DFT results

Within DFT (PBEsol), rutile TiO$_2$ with 1 Ti replaced by Ga and 1 by Sb in a supercell of 8 formula units (lowest arrangement found, stress-free, space group Imm2, the ideal rutile cell's axes a ≤ b) (remark: not checked against measurements) is found to have a cell parameter a of 4.608 Å, a b of 4.608 Å, a c-axis length of 2.969 Å, a V per formula unit of 31.51 Å^3 and a maximum lattice angle deviation from 90° of 0.2 °. CaCu5-type Cu$_5$Sr was studied in DFT (r2SCAN), where its a-axis lattice constant equals 5.216 Å and its c-axis length equals 3.984 Å. As measured, Cu5Sr (P6/mmm) has a = 5.261, c = 4.058 Å (diffraction). Within r²SCAN+rVV10, polar orthorhombic (Pca21) ZrO2 with N on 3.12% of the anion sites and F on 3.12% of the anion sites (stress-free, Zr32O60N2F2 cell) (remark: not checked against measurements) is found to have a unit-cell parameter a of 5.272 Å, a lattice parameter b of 5.069 Å and a unit-cell parameter c of 5.099 Å. layered h-Al$_{0.67}$Sc$_{0.33}$N (constrained flat) with 18.8 cat.% Ca and charge-compensating nitrogen vacancies (6.25% of N sites) (stress-free, one quasi-random Al23Sc16Ca9N45 cell) was studied in r²SCAN+rVV10 (remark: not checked against measurements), where its unit-cell parameter a equals 3.552 Å and its unit-cell parameter c equals 4.465 Å. Ruddlesden-Popper Ca3Ti2O7 ((001) film at 0% biaxial strain, space group Cmc21, the ideal Ruddlesden-Popper cell's axes a ≤ b) was studied in DFT-LDA (remark: not checked against measurements), where its cell parameter a equals 3.786 Å, its b equals 3.786 Å, its c-axis length equals 19.066 Å, its V per formula unit equals 136.68 Å^3 and its average M–X–M angle between connected octahedra equals 155.1 °. Within DFT (PBEsol), Ca-doped polar orthorhombic Hf$_{0.5}$Zr$_{0.5}$O$_2$ (Pca2₁) with Ca on 3.12% of cation sites and charge-compensating vacancies on 1.56% of O sites ((001) film at -1% biaxial strain, one quasi-random Zr16Hf15CaO63 cell) (remark: not checked against measurements) is found to have a unit-cell parameter a of 5.192 Å, a lattice parameter b of 4.988 Å and a unit-cell parameter c of 5.111 Å. the rutile phase of TiO$_2$ ((100) film at +0.5% biaxial strain, space group Pnnm, the ideal rutile cell's axes) was studied in DFT-LDA (remark: not checked against measurements), where its cell parameter a equals 4.521 Å, its b equals 4.574 Å, its c-axis length equals 2.934 Å and its V per formula unit equals 30.34 Å^3. Within DFT-LDA, ZrO$_2$ (polar orthorhombic, Pca2_1) with Ce on 12.5% of cation sites, dopants filling adjacent cation planes in turn, the planes perpendicular to the orthorhombic c axis of the polar phase (stress-free, Zr28Ce4O64 cell) is found to have a unit-cell parameter a of 5.241 Å, a lattice parameter b of 5.075 Å and a unit-cell parameter c of 5.087 Å. layered hexagonal (held flat) AlN with compensating vacancies on 4.17% of the cation sites and compensating vacancies on 4.17% of the N sites (stress-free, Al46N46 cell) was studied in DFT (r2SCAN), where its unit-cell parameter a equals 3.301 Å and its unit-cell parameter c equals 4.146 Å. Mg-substituted perovskite SrTiO$_3$ (1 Mg on Sr sites per 4 formula units) (stress-free, space group Pm, pseudocubic axes a ≤ b ≤ c) was studied in DFT (PBEsol) (remark: not checked against measurements), where its cell parameter a equals 3.827 Å, its b equals 3.832 Å, its c-axis length equals 3.988 Å, its V per formula unit equals 58.45 Å^3, its average M–X–M angle between connected octahedra equals 158.7 ° and its maximum lattice angle deviation from 90° equals 1.5 °. Within r²SCAN+rVV10, polar orthorhombic (Pca21) Hf0.5Zr0.5O2 with Y on 12.5% of the cation sites and compensating vacancies on 3.12% of the O sites ((001) film at 0% biaxial strain, one quasi-random Hf14Zr14Y4O62 cell) (remark: not checked against measurements) is found to have a unit-cell parameter a of 5.255 Å, a lattice parameter b of 5.079 Å and a unit-cell parameter c of 5.127 Å. Within r²SCAN+rVV10, perovskite SrZrO3 with 4 Ba for Sr in 8 formula units (one quasi-random cell, stress-free, space group Pmm2, pseudocubic axes a ≤ b ≤ c) (remark: not checked against measurements) is found to have a cell parameter a of 4.140 Å, a b of 4.144 Å, a c-axis length of 4.165 Å, a V per formula unit of 71.45 Å^3 and an average M–X–M angle between connected octahedra of 163.3 °. rutile TiO2 with 2 Y for Ti and 1 W for Ti in 8 formula units (lowest arrangement found, stress-free, space group Imm2, the ideal rutile cell's axes a ≤ b) was studied in r²SCAN+rVV10 (remark: not checked against measurements), where its cell parameter a equals 4.753 Å, its b equals 4.753 Å, its c-axis length equals 3.162 Å, its V per formula unit equals 35.60 Å^3 and its maximum lattice angle deviation from 90° equals 4.4 °. orthorhombic Re$_3$Ge$_7$ in Cmcm (axes a < b < c) was studied in DFT (r2SCAN), where its a-axis lattice constant equals 3.251 Å, its b equals 9.022 Å and its c-axis length equals 22.002 Å. Measurements on Re3Ge7 (Cmcm) find a = 3.226, b = 9.044, c = 21.96 Å (orthorhombic Re3Ge7 type, 300 K, powder XRD refinement, on the paper's own axes). Within DFT-LDA, perovskite SrTiO3 with 7 Hf for Ti in 8 formula units (one quasi-random cell, stress-free, space group P-1, pseudocubic axes a ≤ b ≤ c) (remark: not checked against measurements) is found to have a cell parameter a of 4.010 Å, a b of 4.016 Å, a c-axis length of 4.020 Å, a V per formula unit of 64.73 Å^3, an average M–X–M angle between connected octahedra of 157.0 ° and a maximum lattice angle deviation from 90° of 0.3 °. Within DFT-LDA, SrTiO$_3$ perovskite with 2 In on Ti sites and 1 oxygen vacancy per 4 f.u. (lowest arrangement found, stress-free, space group Cm, pseudocubic axes a ≤ b ≤ c) (remark: not checked against measurements) is found to have a cell parameter a of 3.931 Å, a b of 4.010 Å, a c-axis length of 4.017 Å, a V per formula unit of 63.30 Å^3, an average M–X–M angle between connected octahedra of 157.8 ° and a maximum lattice angle deviation from 90° of 2.0 °. rutile TiO$_2$:Ga (3 Ga_Ti + 1 Ga_i per 12 f.u.) (lowest arrangement found, stress-free, space group P1, the ideal rutile cell's axes a ≤ b) was studied in r²SCAN+rVV10 (remark: not checked against measurements; the rutile cell can't hold a distortion that may lower it), where its cell parameter a equals 4.591 Å, its b equals 4.705 Å, its c-axis length equals 2.943 Å, its V per formula unit equals 31.79 Å^3 and its maximum lattice angle deviation from 90° equals 0.1 °. orthorhombic TiAs$_2$ in Pnnm (axes c < a < b) was studied in DFT (r2SCAN), where its a-axis lattice constant equals 8.935 Å, its b equals 13.229 Å and its c-axis length equals 3.490 Å. Within DFT (r2SCAN), a random fcc Ag0.25Au0.75 alloy is found to have an a-axis lattice parameter of 4.119 Å, an average Ag-Ag bond length of 2.912 Å, an average Ag-Au bond length of 2.908 Å and an average Au-Au bond length of 2.915 Å. rutile TiO2 with 2 Gd for Ti and 1 O vacancy in 8 formula units (lowest arrangement found, stress-free, space group C2, the ideal rutile cell's axes a ≤ b) was studied in DFT-LDA (remark: not checked against measurements), where its cell parameter a equals 4.718 Å, its b equals 4.718 Å, its c-axis length equals 3.121 Å, its V per formula unit equals 34.51 Å^3 and its maximum lattice angle deviation from 90° equals 6.7 °. Pca2₁ Hf$_{0.5}$Zr$_{0.5}$O$_2$ with Lu on 12.5% and Ta on 12.5% of the cation sites (stress-free, one quasi-random Hf12Zr12Lu4Ta4O64 cell) was studied in r²SCAN+rVV10 (remark: not checked against measurements), where its unit-cell parameter a equals 5.250 Å, its lattice parameter b equals 5.042 Å and its unit-cell parameter c equals 5.069 Å. tetragonal Tl$_2$Pd in I4/mcm was studied in DFT (r2SCAN), where its a-axis lattice constant equals 6.794 Å and its c-axis length equals 5.860 Å. In the lab, it shows a = 6.712, c = 5.748 Å (diffraction). Within DFT (r2SCAN), Mo$_6$InS$_8$ Chevrel phase is found to have a unit-cell parameter a referred to hexagonal axes of 9.401 Å and a lattice parameter c (hexagonal setting) of 10.928 Å. cubic (B1) GaN with 8.33% cation-site Be and 8.33% anion-site O substitution (stress-free, one quasi-random Ga44Be4N44O4 cell) was studied in r²SCAN+rVV10 (remark: not checked against measurements), where its unit-cell parameter a equals 4.201 Å. RP-phase Sr$_4$Ti$_3$O$_{10}$ co-doped with 2 La at the Sr site and 2 Al at the Ti site per 2 f.u. (lowest arrangement found, stress-free, space group C2, the ideal Ruddlesden-Popper cell's axes a ≤ b) was studied in r²SCAN+rVV10 (remark: not checked against measurements), where its cell parameter a equals 3.849 Å, its b equals 3.849 Å, its c-axis length equals 27.947 Å, its V per formula unit equals 207.04 Å^3 and its average M–X–M angle between connected octahedra equals 175.4 °. Within hybrid DFT (HSE06), (Mg, Si)-codoped w-AlN with Mg on 4.17% and Si on 4.17% of cation sites (stress-free, one quasi-random Al44Mg2Si2N48 cell) (remark: not checked against measurements) is found to have a unit-cell parameter a of 3.107 Å and a unit-cell parameter c of 4.972 Å. Within DFT (r2SCAN), Lu2Au2In in P4/mbm is found to have an a-axis lattice constant of 7.798 Å and a c-axis length of 3.637 Å. Within RPBE, cubic ScAl$_3$ in Pm$\bar{3}$m (L12 structure) is found to have an a-axis lattice constant of 4.136 Å. In the lab, it shows a = 4.104 Å (cubic). Within DFT (r2SCAN), cubic zinc-blende GaN with 25% of the cations substituted by Ca and 12.5% by Ta (stress-free, one quasi-random Ga30Ca12Ta6N48 cell) (remark: not checked against measurements) is found to have a unit-cell parameter a of 4.725 Å. Within DFT (r2SCAN), zinc blende Al0.75Sc0.25N with Zn on 6.25% of the cation sites and compensating vacancies on 2.08% of the N sites (stress-free, one quasi-random Al33Sc12Zn3N47 cell) (remark: not checked against measurements) is found to have a unit-cell parameter a of 4.505 Å. Within DFT (PBEsol), (Ca, Sn)-codoped w-AlN with Ca on 8.33% and Sn on 8.33% of cation sites (stress-free, one quasi-random Al40Ca4Sn4N48 cell) (remark: not checked against measurements) is found to have a unit-cell parameter a of 3.197 Å and a unit-cell parameter c of 5.097 Å. Pca2₁ ZrO$_2$ with 6.25% Ce on the cation sites ((111) film at +3% biaxial strain, one quasi-random Zr30Ce2O64 cell) was studied in DFT (PBEsol) (remark: not checked against measurements), where its unit-cell parameter a equals 5.339 Å, its lattice parameter b equals 5.145 Å and its unit-cell parameter c equals 5.145 Å.